Simulation summary

PET-MAD-S 1.6 (machine-learned potential) predicts that MoTi2N3 [P-3m1] has a ΔH_f of -1.41 eV atom⁻¹.
DFT (PBE) gives a two-dimensional (2D) nanosheet of As4S3Se3 a ΔH_f of -0.10 eV atom⁻¹.
HSE06 hybrid DFT gives WVS4 [P-6m2] (on the lattice of WMoS4) a net magnetic moment μ of 0.17 μB per atom.
MEAM (force field) predicts that α-titanium [P63/mmc] (shear strain of +1.8% between the [0001] and [1-100] directions) (remark: without LO-TO splitting) has a top zone-centre optical mode of 257 1/cm.
DFT (PBEsol) gives ZrAu2 [I4/mmm] a D_calc of 14.72 g/cm³, a mean NN distance of 2.883 Å, a lattice constant a of 3.541 Å, a cell parameter along the c axis of 8.733 Å and a mean Zr-site bond distance (CN = 10) of 2.903 Å. In the lab, ZrAu2 (I4/mmm) shows a = 3.544, c = 8.732 Å (MoSi2 type).
HSE06@PBE gives a two-dimensional (2D) nanosheet of GeSSe (remark: doubtful) a VBM depth below vacuum of 6.10 eV.
r2SCAN meta-GGA gives BaSrO4 [I422] a calculated E_gap of 2.97 eV.
DFT (PBEsol) gives BaCo2As2 [I4/mmm] (+4.5% biaxial (001) strain at constant perpendicular cell length) a net magnetic moment μ of 0.21 μB per atom.
MEAM (force field) gives NiPd [P-3m1] (-2.25% strain applied along the [1-100] axis) an average volume per atom of 13.0 Å³/atom.
AM05 gives rock-salt niobium carbide [Fm-3m] a B_0 of 326 GPa. In the lab, it shows a bulk modulus of 296 GPa.
MACE-MPA-0+D3(BJ) (machine-learned potential) predicts that Sc2YAlO6 [R3] has a softest optical mode frequency at q = 0 (negative if unstable) of 172.1 1/cm.
PET-MAD-S 1.6 (machine-learned potential) predicts that CuZnS2 [P3m1] (+1% biaxial strain in the (0001) plane) has a softest optical mode frequency at q = 0 (negative if unstable) of 71.08 1/cm.
MACE-MPA-0 (machine-learned potential) predicts that Zr3Ti3MoN7 [Cm] has a B_0 of 250 GPa.
revPBE predicts that GaP (gallium phosphide) [P63/mmc] has a D(E) averaged from about 0.2 eV below to about 0.2 eV above E_F of 0.357 states/eV per atom.
DFT (PBE) predicts that Ge2N2O [Cmc21] (biaxial ε_∥ = +3%, (001) plane) has a lattice constant a of 9.743 Å, a b lattice parameter of 6.025 Å, a cell parameter along the c axis of 5.153 Å, a D_calc of 4.156 g/cm³, a mean NN distance of 1.825 Å and a minimum first-shell coordination distance d_min of Ge of 1.807 Å. In the lab, Ge2N2O (Cmc21) shows a = 9.312, b = 5.755, c = 5.105 Å (time-of-flight neutron diffraction, on the paper's own axes).
RPBE gives ZnTe (zinc telluride) [R3m] a B_0 of 35 GPa. In experiments on ZnTe (F-43m), the bulk modulus is 52 GPa.
DFT-LDA predicts that Sn4S5Se3 [R3m] (-2.25% uniaxial strain along [1-100]) (remark: doubtful: the gap is so narrow that the bands may be inverted) has an average electron effective mass of 0.32 m_0.
r2SCAN meta-GGA gives L12 Pt3Fe [Pm-3m] (remark: not the ground state) a net magnetic moment μ of 1.19 μB per atom. Measurements on Fe0.25Pt0.75 (alloy, Fm-3m) find a saturation moment per atom of 0.94 μB (4.2 K, magnetization).
r2SCAN meta-GGA predicts that TiVCN [R3m] has an average volume per atom of 9.3 Å³/atom.
r2SCAN meta-GGA predicts that Cs2Pb2Cl3Br3 [P-4m2] (at 2 GPa) has an average volume per atom of 36.5 Å³/atom.
GW (G₀W₀@PBE) gives LuGaO3 [P3m1] (biaxial ε_∥ = -3.6%, (0001) plane) (remark: doubtful) a calculated E_gap of 0.35 eV.
PBE+D3(BJ) gives NbW3Se8 [Pmm2] (+1.2% strain applied along the [100] axis) an average volume per atom of 20.3 Å³/atom.
rigid-ion Morse (force field) predicts that Mg3ZnO4 [P-43m] has an average volume per atom of 12.0 Å³/atom.
PET-OMat-S (machine-learned potential) predicts that Pt2AgZn [P4/mmm] has a G_H of 47.22 GPa, an E_VRH of 128.9 GPa, a single-crystal elastic constant C11 of 249.2 GPa, a single-crystal elastic constant C12 of 90.82 GPa, a single-crystal elastic constant C13 of 143.6 GPa and a single-crystal elastic constant C33 of 184.7 GPa.